Formula & Space group & System & Method & Remark & Result & experiment \\
\hline
W5Ti3 & R32 & - & PET-OMat-S (machine-learned potential) & - & shear modulus (Hill average) 64.66 GPa; Young's modulus (Hill average) 176.3 GPa; elastic constant C11 296.5 GPa; elastic constant C12 166.4 GPa; elastic constant C13 179.4 GPa; elastic constant C33 288.2 GPa & - \\
trigonal trimagnesium diantimonide & - & - & HSE06@PBE & - & calculated smallest direct gap 1.736 eV & - \\
wurtzite zinc(II) sulfide & P6$_3$mc, no. 186 & under uniaxial strain of +1.6% in the [0001] direction & SevenNet-0 (machine-learned potential) & - & volume 20.4 Å³/atom & unstrained ZnS (P63mc): volume 19.81 Å³/atom (diffraction) \\
γ''-NbNi$_3$ & I4/mmm, no. 139 & - & PET-OMAD-S (machine-learned potential) & without LO-TO splitting & top optical phonon 240 cm-1 & - \\
zinc-blende GaP & F-43m & at 1.5 GPa & PBE & - & hole mass (harmonic mean over directions) 0.219 m_e & GaP (F-43m) at ambient pressure: hole mass 0.5 m_e (298 K) \\
TiSiC2 & P3m1 & +0.75% uniaxial strain along [11-20] & PBEsol & doubtful & mean electron mass 0.25 m_e & - \\
CaZn$_3$O$_4$ & P$\bar{4}$3m, no. 215 & - & SevenNet-l3i5 (machine-learned potential) & - & shear modulus (Hill average) 27.52 GPa; Young's modulus (Hill average) 76.17 GPa; elastic constant C11 129.9 GPa; elastic constant C12 98.87 GPa; elastic constant C44 40.40 GPa; Poisson's ratio (Hill average) 0.384 & - \\
hcp titanium & - & -0.8% (0001) biaxial strain & PBEsol & - & lowest optical phonon at the zone centre (negative if imaginary) 125.2 cm⁻¹; resistivity from phonons at 300 K (in the basal plane) 46.95 μΩ cm; resistivity from phonons at 300 K (along c) 43.55 μΩ cm; electron-phonon coupling constant λ 0.557; electrons' mean free path at 300 K 2.830 nm & unstrained Ti (P63/mmc): resistivity 45.35 μΩ cm (single crystal, in the basal plane, 273 K), resistivity 48 μΩ cm (single crystal, along c, 273 K); unstrained Ti (hcp, P63/mmc): electron–phonon coupling constant 0.38 \\